Computed values

At the r2SCAN+D4 level, RaGaO$_6$I (#149) shows a V/N of 15.3 Å³/atom. At the DFT-PBEsol level, ScCuS2 (R-3m) shows a wavenumber of the lowest-lying optical phonon at the Brillouin zone centre (negative if imaginary) of 71.25 cm^-1. According to hybrid DFT (HSE06), Ca2P (I41/amd) has a DOS within ~0.2 eV of E$_F$ of 0.750 states/eV per atom. According to DFT-PBEsol, YHfZr$_2$ (#123) has a C13 of 65.19 GPa, a C33 of 111.8 GPa, a C44 of 50.46 GPa, a Drude plasma energy ħω_p averaged over directions of 5.437 eV, a bare in-plane plasma frequency ω$_p$,ab of 5.542 eV and a c-axis Drude plasma frequency of 5.221 eV. At the hybrid DFT (HSE06) level, La$_3$PS$_2$ (#71) (remark: without LO-TO splitting) shows a highest-frequency Γ mode without LO–TO splitting of 273 cm^-1. According to DFT (r2SCAN), Ru$_3$PtCu$_2$Al$_6$ (#107) has a DOS within ~0.4 eV of E$_F$ of 0.285 states/eV per atom and an ω$_{max}$(Γ) of the simulation cell of 408.6 cm^-1. At the HSE06+D3 level, LiO$_2$Cl (#63) (under 1 GPa pressure) shows a wavenumber of the lowest-lying optical phonon at the Brillouin zone centre (negative if imaginary) of 48.89 cm^-1. According to DFT-PBEsol, NiAu3Al8 (Pm-3m) has a V/N of 17.2 Å³/atom. According to DFT (r2SCAN), ordered TaZr$_{0.75}$Ti$_{0.25}$Si (#12) has a DOS within ~0.4 eV of E$_F$ of 0.580 states/eV per atom, an ω$_{max}$(Γ) of the simulation cell of 403.1 cm^-1 and an E$_{mix}$ (ref. TaTiSi and TaZrSi, both I4/mmm) of 8.696 meV/atom. At the r2SCAN+rVV10+SOC level, La$_2$Rh$_4$NiPdB$_2$ (#139) shows a V/N of 15.1 Å³/atom. At the DFT-PBEsol level, Hf$_4$RhIn (#123) ((001) plane strained biaxially by -1.2%) (remark: without LO-TO splitting) shows a highest-frequency Γ mode without LO–TO splitting of 168 cm^-1. According to r2SCAN+D3(BJ), Te$_2$P$_2$Se (#12) has a V/N of 24.2 Å³/atom. According to DFT (LDA), K$_3$VSe$_4$ (#217) has a theoretical band gap E$_g$ of 0.93 eV. At the WC level, Heusler FeCo2Ge (Fm-3m) shows a total magnetic moment per atom of 1.37 μ_B/atom. Experiment gives it a saturation moment per atom of 1.435 μB (full-Heusler). At the hybrid DFT (HSE06) level, SrNiZnGa (#160) shows a bulk modulus K of 54 GPa. At the hybrid DFT (HSE06) level, Sr$_2$AuSb (#38) (remark: doubtful: it includes the strain energy of another functional's geometry) shows a ΔH$_f$ of -0.94 eV per atom. According to r2SCAN+rVV10, platinum(IV) oxide (#186) has a V/N of 11.6 Å³/atom. At the rVV10 level, BSH (P21/m) (on the lattice of BSF) (remark: without LO-TO splitting) shows a highest-frequency Γ mode without LO–TO splitting of 2566 cm^-1. According to MN15-L, BaPb$_3$O$_4$ (#107) (ε = +1.5% along [100], all other strain components zero) has a theoretical minimum direct band gap of 2.482 eV. At the DFT-PBEsol level, Y$_2$CrN (#166) shows a bulk modulus K of 56 GPa. At the DD-RSH-CAM level, Ag$_2$PbCl$_4$ (#12) shows a theoretical band gap E$_g$ of 5.16 eV. At the hybrid DFT (HSE06) level, 4H-zinc(II) sulfide (#186) (ε = +1% along [0001], all other strain components zero) shows a theoretical band gap E$_g$ of 3.22 eV. Experiment gives unstrained ZnS (4H, P63mc) a band gap of 3.85 eV. At the DFT-PBEsol level, MnSn (P6/mmm) shows a wavenumber of the lowest-lying optical phonon at the Brillouin zone centre (negative if imaginary) of 101.3 cm^-1. According to DFT (LDA), CaGe$_4$O$_9$ (#5) ((010) plane strained biaxially by +0.5%) has a V/N of 11.7 Å³/atom. According to DFT-PBEsol, Co$_5$Si (#65) has a DOS within ~0.2 eV of E$_F$ of 1.207 states/eV per atom, a spin polarization around the Fermi energy of -36.42 %, a polycrystalline shear modulus in the Voigt-Reuss-Hill approximation of 103.4 GPa, an E$_{VRH}$ of 270.0 GPa, a maximum atom-resolved spin moment of 1.295 μ_B and a Poisson's ratio (Voigt–Reuss–Hill average) of 0.306. According to DFT (r2SCAN), W$_5$Ti$_3$ (#6) has a DOS within ~0.2 eV of E$_F$ of 0.901 states/eV per atom. According to r2SCAN+D3(BJ), Ca3AsBr3 (#221) has a theoretical band gap E$_g$ of 1.97 eV. At the DFT (r2SCAN) level, SrRh2Zn (R-3m) (remark: without LO-TO splitting) shows a highest-frequency Γ mode without LO–TO splitting of 237 cm^-1. According to DFT-PBEsol, ScInO$_3$ (#31) (remark: doubtful: the cell and its end members may not have kept one structure) has an E$_{mix}$ (ref. Sc$_2$O$_3$ and In$_2$O$_3$, both Pnma) of 24.87 meV/atom. At the DFT-PBEsol level, Cs$_2$HfBrI$_5$ (#107) shows a V/N of 41.5 Å³/atom. At the DFT (LDA) level, MgTiIrGa (F-43m) shows a bulk modulus K of 172 GPa. At the MACE-MPA-0 (machine-learned potential) level, ordered Cr$_4$Al$_{0.5}$In$_{0.5}$ (#2) (remark: not the ground state) shows a polycrystalline shear modulus in the Voigt-Reuss-Hill approximation of 88.28 GPa, an E$_{VRH}$ of 223.7 GPa, an ω$_{max}$(Γ) of the simulation cell of 297.3 cm^-1, an E$_{mix}$ (ref. Cr$_4$Al and Cr$_4$In, both I4/m) of 17.91 meV/atom, a Poisson's ratio (Voigt–Reuss–Hill average) of 0.267 and a longitudinal wave velocity of the polycrystalline aggregate of 6.223 km s⁻¹.